formula & symmetry & case & theory & remark & result & measured \\
\hline
LiGeCl$_{3}$ & P6$_{3}$ & - & DFT (r2SCAN) & - & formation energy -1.34 eV atom⁻¹ & - \\
NaTlI$_{2}$ & I4/mcm & - & DFT (LDA) & - & formation energy -0.87 eV atom⁻¹ & - \\
Li$_{4}$ZnPF$_{3}$ & Cmcm & compare: mixture & BEEF-vdW & relaxed again to a b axis 13% longer than its try's & BEEF-vdW formation energy -2.165 eV atom⁻¹; BEEF-vdW ensemble standard deviation of the formation energy 0.172 eV atom⁻¹; spread in the energy relative to the mixture of competing phases 16 meV atom⁻¹; fraction of the ensemble in which it is lower in energy than the mixture of competing phases 0.0 % & - \\
Rh$_{2}$BiAs & Pmn2$_{1}$ & - & DFT (PBEsol) & - & net magnetization 0.00 μB/atom & - \\
InI & Pm$\bar{3}$m & - & r2SCAN+rVV10 with independent particles and HSE06's gap & - & ε$_{∞}$ (IPA) 8.01; variation of the optical absorption onset with polarisation 0.00 eV; theoretical maximum solar cell efficiency for a film 30 nm thick 4.8 %; abs. coeff. (589 nm) 3.54 per μm & InI (Cmcm): electronic permittivity = 7.7 \\
Rb$_{2}$PdO$_{2}$ & I4/mmm & - & DFT (r2SCAN) & - & crystallographic density D$_{x}$ 4.33 g/cm^3; formation energy ΔE$_{cp}$ relative to the most competing phases 121 meV atom⁻¹; E$_{coh}$ 3.25 eV atom⁻¹ & - \\
CsGaS$_{3}$ & P$\bar{1}$ & temperature: 300 & Boltzmann equation in PET-MAD, on a structure that the potential relaxed and DFT didn't & - & directionally averaged lattice contribution to the thermal conductivity at room temperature (MLFF + BTE) 0.58 W/m·K; lattice thermal conductivity along the most conductive direction at room temperature from the Boltzmann transport equation with a machine-learned potential 1.08 W/m·K; lowest principal lattice thermal conductivity (LTC) at room temperature from a phonon BTE calculation with a machine learning potential (MLP) 0.29 W/m·K; ratio of largest to smallest principal lattice thermal conductivity at room temperature from the phonon Boltzmann equation with a machine-learnt potential 3.73; isotropic average of κ$_{l}$ at room temperature in the absence of isotopic disorder (MLFF-based Boltzmann transport calculation) 0.59 W/m·K; average phonon linewidth as a percentage of frequency at room temperature from a BTE calculation with a machine learning potential (MLP) 6.2 % & - \\
LiZnPO4 & R3 & - & r2SCAN+rVV10 & - & average volume per atom 11.5 Å^3/atom & volume = 11.61 Å³/atom (293 K, diffraction) \\
PbInNbS$_{2}$ & Amm2 & - & DFT (r2SCAN) & - & net magnetization 0.00 μB/atom & - \\
LiInO2 & I41/amd & - & a calculation of effective masses (r2SCAN on HSE06's structure, without spin-orbit coupling) & - & average hole effective mass 1.32 m0; electron DOS mass 0.30 m0; electron effective mass in the lightest direction 0.30 m0; m*$_{e}$ along the heaviest axis 0.31 m0; energy separation to the next conduction band at the CBM 3.59 eV; hole DOS mass 5.31 m0 & - \\
CsSbSe$_{2}$ & Cm & - & DFT (r2SCAN) & - & net magnetization 0.00 μB/atom & - \\
CaGd$_{2}$Al$_{2}$O$_{7}$ & I4/mmm & - & DFT (r2SCAN) & - & net magnetization 0.00 μB/atom & - \\